crystal & space group & case & lab value & theory & remark & result \\
\hline
Na4HCl3 & Pm-3m & - & - & DFT-PBEsol & - & volume 20.8 Å³/atom \\
rhombohedral Br1 K1 O3 & R3m & +3.6% equibiaxial strain in (0001), other strain components zero & - & WC & - & computed band gap 3.91 eV \\
tetragonal Al3 N2 P1 & I-4m2 & - & - & PET-OMat-S (machine-learned potential) & without LO-TO splitting & highest zone-center phonon 618 cm-1 \\
rhombohedral Cd1 K4 Sb2 & R-3m & - & - & PET-MAD-S 1.6 (machine-learned potential) & - & formation energy -0.57 eV/atom \\
rhombohedral K1 S2 Y1 & R-3m & lattice parameters set to KBiS₂ values & K1 S2 Y1 (R-3m): band gap 4.01 eV (doped, band edge in photoluminescence excitation) & HSE06@PBE & - & computed band gap 3.53 eV \\
cubic N4 Ti1 Zr3 & Pm-3m & - & - & vdW-DF-cx & - & formation energy -1.95 eV/atom \\
Heusler LiPd₂Ge & Fm-3m & - & - & DFT-PBE & - & volume 14.3 Å³/atom \\
tetragonal Ge1 Ru2 Si1 & P4/mmm & - & - & DFT-PBEsol & - & formation energy -0.50 eV/atom \\
B1 calcium monosulfide & - & biaxially strained by +1.5% in the (001) plane & unstrained CaS (NaCl structure, Fm-3m): smallest direct gap 5.34 eV (2 K, at X) & DFT-PBE & - & computed smallest direct gap 3.422 eV \\
B1 lithium chloride & - & biaxially strained by +1.5% in the (110) plane & unstrained LiCl (Fm-3m): volume 17.00 Å³/atom (diffraction) & DFT (LDA) & - & volume 15.7 Å³/atom \\
rock-salt yttrium monosulphide & - & ε_[110] = +1%, uniaxial & - & DFT-r2SCAN & - & density of states within about 0.2 eV of the Fermi level 0.443 states/eV per atom; mean Fermi velocity 8.928 10⁵ m/s; Drude plasma energy (mean over directions) 6.860 eV; resistivity times mean free path, ρλ (mean over directions) 10.04 10⁻¹⁶ Ω m²; energy relative to the unstrained cell 0.461 meV/atom; uniaxial stress, positive in tension 0.765 GPa \\
hexagonal Mg1 O2 Zn1 & P-6m2 & ε_[1-100] = +1%, uniaxial & - & DFT-PBEsol & without LO-TO splitting & highest zone-center phonon 504 cm-1 \\
zinc-blende AlP & F-43m & +2.4% uniaxial strain along [001] & - & DFT-PBEsol & - & hole mass (harmonic mean over directions) 0.339 m_e; shear modulus (Hill average) 45.77 GPa; Young's modulus (Hill average) 116.2 GPa; energy relative to the unstrained cell 3.140 meV/atom; uniaxial stress, positive in tension 2.119 GPa \\
CdO & Fm-3m & - & - & DFT (LDA) & - & density of states within about 0.4 eV of the Fermi level 0.269 states/eV per atom; shear modulus (Hill average) 51.19 GPa; Young's modulus (Hill average) 139.0 GPa; elastic constant C11 240.2 GPa; elastic constant C12 124.4 GPa; elastic constant C44 47.17 GPa \\
cubic Ru1 Si1 Zr1 & F-43m & - & Ru1 Si1 Zr1 (Fe2P type, P-62m): band gap 0 eV (a metal, no gap) & DFT-r2SCAN & - & computed band gap 0.00 eV \\
AgAl & P3m1 & - & - & PW91 & doubtful & density of states within about 0.2 eV of the Fermi level 0.305 states/eV per atom; mean Fermi velocity 7.281 10⁵ m/s \\
tetragonal Al2 Ir1 Nb1 & P4/mmm & - & - & DFT-PBEsol & - & resistivity at 300 K 19.9 μΩ cm \\
Li2O & Fm-3m & at 4 GPa & - & DFT-PBEsol & - & lowest optical phonon at the zone centre (negative if imaginary) 487.9 cm⁻¹; mean lattice thermal conductivity at 300 K 29.13 W/(m K); mean lattice thermal conductivity at 300 K with a single isotope of each element 30.43 W/(m K) \\
B2NP & P-4m2 & -1.5% biaxial strain in the (001) plane, other dimensions held & - & DFT (LDA) & doubtful & electron effective mass 0.32 m_e \\
rhombohedral C2 Hf1 Mo1 W1 & R3m & lattice parameters set to TiWMoC₂ values & - & optB88-vdW & - & density of states within about 0.2 eV of the Fermi level 0.640 states/eV per atom \\
CaCrS4 & I41/amd & - & - & DFT-PBEsol & - & density 2.576 g/cm³; mean distance to the nearest neighbour 2.193 Å; lattice constant a 8.976 Å; lattice constant c 7.050 Å; mean distance from the S site to its first shell of neighbours 2.059 Å \\
cubic BaF2 & Fm-3m & at 4 GPa & BaF2 (Fm-3m) at ambient pressure: thermal conductivity 0.109 W/(cm K), or 10.9 W/(m K) (single crystal, 305 K) & PET-OMAD-S+D3(BJ) (machine-learned potential) & - & mean lattice thermal conductivity at 300 K 14.25 W/(m K); mean lattice thermal conductivity at 300 K with a single isotope of each element 14.33 W/(m K) \\
cubic Nb1 W1 & Pm-3m & - & - & revPBE & - & formation energy -0.04 eV/atom \\
tetragonal Al4 Pt1 & I4/mmm & - & - & DFT-r2SCAN & - & Poisson's ratio (Hill average) 0.294; longitudinal speed of sound in a polycrystal 5.454 km/s; transverse speed of sound in a polycrystal 2.946 km/s; elastic Debye temperature 393.5 K \\